Calculated properties

[DFT (PBEsol)] Cr3Ru in Pm-3n, on the lattice of Cr3Co: mean nearest-neighbour distance = 2.283 angstrom, average nearest-neighbor distance at the 12-coordinate Ru site = 2.480 angstrom
[r2SCAN meta-GGA] AuTaF6 in R-3: average volume per atom = 16 A^3/atom
[r2SCAN+SOC] Ti in Pm-3n: mean density of states in a window of roughly ±0.2 eV centred on E_F = 1.449 states/eV per atom, largest local spin magnetic moment μ_spin = 0.749 Bohr magnetons, largest orbital moment magnitude on any atom = 0.009 Bohr magnetons
[r2SCAN meta-GGA] layered LiCrO2 in R-3m, spins ferromagnetic (remark: doubtful: it includes the strain energy of another functional's geometry): enthalpy of formation = -2.4 eV/atom
[DFT (PBEsol)] Ba2YNbO6 in Fm-3m, +2.4% biaxial strain in the (001) plane, other dimensions held: energy relative to the unstrained structure = 17.46 meV per atom, average of the two in-plane principal stresses (tension taken as positive) = 7.687 GPa
[DFT (PBEsol)] Ta2Mn3Al in P4/mmm, -1.2% biaxial strain in the (110) plane: net spin moment = 0.3 μB/atom
[DFT-LDA] W3TiC2Ge2 in P3m1: average volume per atom = 13 A^3/atom
[DFT (PBEsol)] α-B2O3 in P3121, +1.5% uniaxial strain along [0001]: calculated E_g^dir = 6.561 eV
[DFT-LDA] La4In2O in I4/mmm: mean density of states in a window of roughly ±0.2 eV centred on E_F = 0.891 states/eV per atom
[DFT (PBEsol)] Fe4PtNi in P6/mmm, +2% biaxial strain in the (0001) plane, other dimensions held (remark: doubtful): magneto-crystalline anisotropy energy per atom (positive values indicate an easy axis) = -0.134 meV per atom, MAE density (easy axis if positive) = -1.812 MJ/m³
[HSE06 hybrid DFT] PbZnSSe in R3m, at 0.5 GPa: calculated band gap E_g = 0.9 eV
[TM] Co3NiAl2 in Cm: calculated band gap E_g = 0.0 eV
[SevenNet-0+D3(BJ) (machine-learned potential)] beta-acetonitrile (C2H3N) in Cmc21, at 4 GPa: average volume per atom = 8 A^3/atom [experimental value: C2H3N (Cmc21) at ambient pressure: volume 10.74 Å³/atom (206 K, diffraction)]
[HSE06+D3] Y2H2BrI3 in P-3m1, P-3m1 order with 20% unlike pairs: calculated band gap E_g = 3.8 eV
[DFT (PBEsol)] In2GaS in Cmcm, -1% biaxial strain in the (010) plane: average volume per atom = 22 A^3/atom
[HSE06 hybrid DFT] Zn2AlPN4 in I-4: average volume per atom = 10 A^3/atom